MAX-phase GaTa2C, +1% uniaxial strain along [0001], other dimensions held by DFT-PBE => density of states within about 0.2 eV of the Fermi energy 0.396 states/eV per atom, strain energy per atom 1.074 meV atom⁻¹, uniaxial tensile stress (negative in compression) 2.975 GPa
tetragonal SnPbF2Br2 (space group P4mm), on the lattice of PbSnF2Cl2 by DFT-PBE => effective mass of electrons 0.37 m_0
monoclinic NiFeMo4B4 (space group C2/m) by DFT-PBE => density of states within about 0.2 eV of the Fermi energy 0.456 states/eV per atom
cubic In3AlN4 (space group P-43m) by LAK => calculated VBM–CBM gap 1.03 eV
monoclinic Bi4Pd4SrBa (space group C2/m) by PET-OMAD-S (machine-learned potential) => mean atomic volume 25.7 Å3/atom
monoclinic MoHf4W3Si8 (space group Pm), on the lattice of W3Ti4MoSi8 by DFT (LDA) => density of states within about 0.4 eV of the Fermi energy 0.495 states/eV per atom
monoclinic ZrSc2BaS4 (space group C2/m) by DFT-PBE => minimum first-shell coordination distance d_min of Zr 2.664 Å, longest Zr–neighbour distance in the first coordination sphere 2.726 Å
monoclinic InSc2Y3N6 (space group P2/m), +1.5% uniaxial strain along [100] by PW91 => hole effective mass (harmonic mean over directions) 0.476 m_0
rhombohedral Cd5S4Te (space group R3m) by DFT-r2SCAN (remark: doubtful: it includes the strain energy of another functional's geometry) => formation enthalpy -0.71 eV/atom
hexagonal MoTaSe2Te2 (space group P-6m2) by LAK => density of states within about 0.2 eV of the Fermi energy 0.801 states/eV per atom
orthorhombic CuCoNb (space group Imma), -1.2% uniaxial strain along [001] by PET-OMat-S (machine-learned potential) => strain energy per atom 0.978 meV atom⁻¹, uniaxial tensile stress (negative in compression) -1.907 GPa
monoclinic ZrHf3S6Se2 (space group Pm) by PBE+D3(BJ) => K_0 39 GPa
orthorhombic Al2YLaO6 (space group Imm2), -4.5% uniaxial strain along [001] by DFT-PBEsol => longest Al–neighbour distance in the first coordination sphere 1.947 Å, average lateral strain 1.310 %
rhombohedral barium titanium oxide, -1.2% biaxial strain in the (0001) plane by rigid-ion Morse (force field) (remark: doubtful; without LO-TO splitting) => highest Γ-point phonon frequency 675 cm^-1 [measured: unstrained BaTiO3 (R3m): highest zone-centre phonon 522 cm⁻¹ (single crystal, Raman scattering)]
tetragonal AlInSc2N4 (space group I-4m2) by PBEsol+SOC => effective mass of electrons 0.46 m_0
Y2MgH8, 2D slab by PET-OMat-S (machine-learned potential) => lowest zone-center optical phonon frequency (negative if imaginary) -143.4 cm^-1